First-principles data

Calculations on KBrCl2 [No. 166] (on the lattice of RbBrCl2) with DFT-LDA (remark: without LO-TO splitting) yield a highest phonon wavenumber at q = 0 (without LO–TO splitting) of 281 cm-1.
With DFT (r2SCAN), we obtain for Rb2PtSe2 [Immm] (+3.6% biaxial strain in the (100) plane) (remark: without LO-TO splitting) a highest phonon wavenumber at q = 0 (without LO–TO splitting) of 210 cm-1.
As measured, unstrained Bi2Se3 (R-3m) has a highest zone-centre phonon of 172.5 cm⁻¹ (Raman). Calculations on rhombohedral bismuth triselenide (-1.2% uniaxial strain along [11-20]) with DFT-LDA (remark: without LO-TO splitting) yield a highest phonon wavenumber at q = 0 (without LO–TO splitting) of 182 cm-1.
Calculations on platinum aluminum oxide (PtAlO2) [No. 166] with DFT (r2SCAN) (remark: without LO-TO splitting) yield a highest phonon wavenumber at q = 0 (without LO–TO splitting) of 795 cm-1.
Calculations on Zr2InAl [P4/mmm] with DFT (PBEsol) (remark: without LO-TO splitting) yield a highest phonon wavenumber at q = 0 (without LO–TO splitting) of 308 cm-1.
Calculations on N2SeS2O2 [No. 15] (at 2 GPa) with r2SCAN+D3(BJ) (remark: without LO-TO splitting) yield a highest phonon wavenumber at q = 0 (without LO–TO splitting) of 1211 cm-1.
Calculations on BaSF [No. 12] with SOGGA (remark: without LO-TO splitting) yield a highest phonon wavenumber at q = 0 (without LO–TO splitting) of 506 cm-1.
With DFT (r2SCAN), we obtain for sodium silver titanium selenide (NaAg3TiSe4) [No. 215] (remark: without LO-TO splitting) a highest phonon wavenumber at q = 0 (without LO–TO splitting) of 304 cm-1.